Computed values

- monoclinic sodium ferrite (No. 12), +0.5% equibiaxial strain in (100): WC+U magnetization M 0.00 μB per atom; vs measured: unstrained NaFeO2 (R-3m): saturation moment per atom = 1.25 μB (in a saturating field, pulsed-field magnetization to 25 T)